C16H16N2O10Zn (P1): calculated and measured properties

Volume
- calculated, r²SCAN+rVV10: 9.1 Å³/atom
- experiment: 9.56 Å³/atom (293 K, diffraction)